- α-Hg3S2Cl2, As-on-S substitution, on 1 of 8 sublattice sites: DFT-HSE06 (remark: doubtful) computed widest band gap in the vicinity of the Fermi level 1.352 eV; vs experimental value: undoped Hg3S2Cl2 (I213): band gap = 2.56 eV (indirect)
- wurtzite ZnTe (11-20) [P63mc, No. 186], 8.6 Å thick film: AM05 ionisation energy 5.29 eV; vs experimental value: ZnTe (phase not stated): ionisation energy = 5.76 eV (photothreshold)
- TiPdSi2 (010) [Pmc21, No. 26], 9.5 Å thick film: optB88-vdW average DOS within approximately ±0.2 eV of the Fermi level 0.544 states/eV per atom
- Zr2TaCo2Si3 [Cmc21, No. 36], neutral Ta vacancy, 48-atom supercell: DFT-PBEsol average displacement of first-nearest-neighbor atoms away from the defect site -0.033 Å, largest host-atom relaxation distance 0.156 Å
- ordered Hf0.75Zr0.25N (010) [C2/m, No. 12], 8.0 Å thick film: DFT-r2SCAN work function φ 3.54 eV
- B27 TiSi, Sb-on-Si substitution, with 12.5% antimony: DFT-PBEsol average DOS within approximately ±0.4 eV of the Fermi level 0.457 states/eV per atom
- SnSi2CGe2 [P3m1, No. 156], Ga-on-Sn substitution (4-fold site), with 25% gallium: DFT (LDA) (remark: doubtful) net spin magnetisation per cell 0.000 Bohr magnetons, maximum local spin moment 0.000 Bohr magnetons
- MnNi4 (110) [I4/mmm, No. 139], 3.4 Å thick film: DFT-PBEsol (remark: doubtful) surface energy 2.72 J/m²
- zinc-blende GaAs [F-43m, No. 216]: DFT-PBEsol formation energy from the elements -0.31 eV per atom; vs experimental value: formation enthalpy = -71 kJ/mol (298 K)
- LiAg2Ga [Fm-3m, No. 225], Hg-on-Ga substitution, on 1 of 8 sublattice sites: DFT (LDA) average DOS within approximately ±0.4 eV of the Fermi level 0.268 states/eV per atom
- InSb, (110) film, about 9 Å thick: r²SCAN+rVV10 CBM depth below vacuum 3.82 eV
- ordered Sc0.5In0.5N (110) [P4/mmm, No. 123], 4.6 Å thick film: DFT-PBEsol (remark: doubtful: the gap is so narrow that the bands may be crossed or inverted) computed minimum vertical band gap 0.560 eV
- BaMgC2O6 [R-3m]: DFT-PBEsol cell volume per atom 12.0 A^3/atom; vs experimental value: volume = 12.21 Å³/atom (diffraction)
- Sn2Sb2Se5 (010) [Cm, No. 8], 5.9 Å thick film: WC CBM depth below vacuum 3.67 eV
- α-cristobalite-like CO2 (100), 8.2 Å thick film: DFT-PBE mean NN distance 1.311 Å, film thickness measured between the outermost atomic centers 9.100 Å, shortest interatomic contact 1.186 Å
- CdHgZnS3 [P3m1], (11-20) surface, 8.2 Å film: Stillinger-Weber (force field) surface energy 0.88 J/m²
- MgGeN2 [P3m1], Si substituting for Ge, 1 in 9: DFT (LDA) (remark: doubtful: it includes the strain energy of another functional's geometry) substitution energy -1.98 eV
- TaWO4 (010) [Cmmm, No. 65], 14.1 Å thick film: DFT (LDA) (remark: doubtful: it includes the strain energy of another functional's geometry) surface energy 1.62 J/m²
- CrPS4 [C2/m, No. 12], ultrathin sheet, number of layers: 1: DFT-r2SCAN (remark: doubtful: it includes the strain energy of another functional's geometry) formation energy from the elements -0.62 eV per atom
- Sn6Ge3PbSi2 [C2, No. 5]: RPBE computed E_gap 0.00 eV
- B2 MgSc [Pm-3m, No. 221], neutral Sc-on-Mg antisite defect, supercell of 32 atoms, under magnesium-rich conditions: DFT-PBEsol defect formation enthalpy ΔHf 0.60 eV
- B2 LiAg (110), 4.4 Å thick film: r²SCAN+D3(BJ) surface energy 0.92 J/m²
- Pb6SeTe5 [P-3m1, No. 164], Sb-on-Pb substitution (site 3 of 3), on 1 of 18 sublattice sites: DFT-HSE06 computed widest band gap in the vicinity of the Fermi level 0.821 eV, computed energy gap between occupied and unoccupied states 0.000 eV
- wurtzite AlAs (10-10), 13.9 Å thick film: DFT-HSE06 CBM depth below vacuum 3.60 eV; vs experimental value: AlAs (F-43m): electron affinity = 3.5 eV (approximate value)